Compound; Symmetry; Case; Functional; Remark; Result; observed
Ni3O4 spinel; -; under biaxial strain of +1% in the (001) plane; PBEsol; without LO-TO splitting; highest-frequency Γ mode without LO–TO splitting 641 cm⁻¹; -
rutile germanium dioxide; -; -; PBE; -; bulk elastic modulus 191 GPa; bulk modulus 258 GPa (rutile, K' fixed at 7)
HfNbTi2O8; Cmm2, no. 35; strained +1.5% in shear between [100] and [001]; WC; -; maximum spin magnetic moment on a single atom 0.205 Bohr magnetons; -
CoNi5O6; P-3m1, no. 164; under biaxial strain of +2.4% in the (0001) plane; PET-OMat-S (machine-learned potential); -; cell volume per atom 10 Å3/atom; -
Y2ScAlO6; P-6m2; on the lattice of La2ScAlO6; B3LYP; -; theoretical bandgap energy 5.0 eV; -
Pb2TiRuO6; Pmm2, no. 25; under biaxial strain of -0.8% in the (001) plane; PBE; -; "a-axis length 3.923 angstrom; b lattice parameter 7.956 angstrom; c 4.026 angstrom; crystallographic density Dx 8.711 g/cm3; average distance from each atom to its closest neighbor 2.063 angstrom; shortest Pb nearest-neighbour distance 2.572 angstrom"; -
HfSiO4; Cmmm; at 4.5 GPa; PBE0@PBE; -; theoretical lowest direct band-gap energy E_dir 4.531 eV; -
VPt3; Pm-3m, no. 221; (111) in-plane biaxial strain of -1.5%, no out-of-plane cell relaxation; PBE; -; magnetic moment per atom 0.3 μB/atom; unstrained VPt3 (Pm-3m): saturation moment per atom 0.025 μB (4.2 K, high-field magnetization to 150 kOe)
BaSr2Sn3O9; P4/mmm, no. 123; under biaxial strain of +1.5% in the (001) plane; HSE06@PBE; -; theoretical lowest direct band-gap energy E_dir 3.336 eV; -
cubic Laves phase lanthanum dialuminide; -; pressurized to 3 GPa; PBEsol; -; cell volume per atom 21 Å3/atom; -
Hg5SeTe4; Cm, no. 8; under biaxial strain of -0.5% in the (001) plane; PBEsol; -; cell volume per atom 33 Å3/atom; -
titanium orthosilicate; Cmmm, no. 65; under biaxial strain of -0.8% in the (001) plane; GW (G₀W₀@LDA); -; theoretical bandgap energy 2.8 eV; -